DFT results

crystal; symmetry; theory; V/N [Å^3/atom]; experiment
T2-MgAl2C2; -; PBEsol; 11; volume 11.49 Å³/atom (298 K, diffraction)
AgCuGaBS4; P2221; r2SCAN+rVV10; 17; -
PbBiScO6; P42nm; r2SCAN+rVV10; 13; -
U4Hf5P10; C2/m; r²SCAN; 21; -
CaTbFeCoSi4; P21/m; r²SCAN; 16; -
Sc5Ge4; P41212; r²SCAN; 20; -
SO2F2; Fmm2; r2SCAN+rVV10; 14; -
TlV8Se14S2; Pm; r²SCAN; 25; -
ordered Hg0.25Cd0.75S; P-43m; r2SCAN+rVV10; 25; -
CaGe2O5; Pbcn; r²SCAN; 11; CaGe2O5 (P1): volume 11.28 Å³/atom (diffraction)
Ag8HgV7F48; P21/m; r²SCAN; 15; -
AcWO4; Cmcm; r²SCAN; 14; -